Crystal; Space group; System; lab value; Functional; Result
δ-GaSe; -; +1.5% (0001) biaxial strain; unstrained GaSe (P63mc): volume = 24.41 Å³/atom (diffraction); PBE+D3(BJ); volume 25.1 A^3/atom
tetragonal Ga₄P₂AsSb; P4̄2m; in the In₄P₂AsSb lattice; -; MACE-MPA-0+D3(BJ) (machine-learned potential); "polycrystalline shear modulus in the Voigt-Reuss-Hill approximation 27.86 GPa; Young's modulus (Voigt–Reuss–Hill average) 57.08 GPa; single-crystal elastic constant C11 47.70 GPa; single-crystal elastic constant C12 4.28 GPa; single-crystal elastic constant C13 7.28 GPa; single-crystal elastic constant C33 47.05 GPa"
In4As3Sb; Amm2; -; -; PBEsol; volume 29.8 A^3/atom
K3ClBr2; P3m1; P3m1 order with 31% unlike pairs; -; PET-OMAD-S (machine-learned potential); energy measured from that of the P6̄m2 ordering with an unlike-pair fraction of 38% 0.826 meV/atom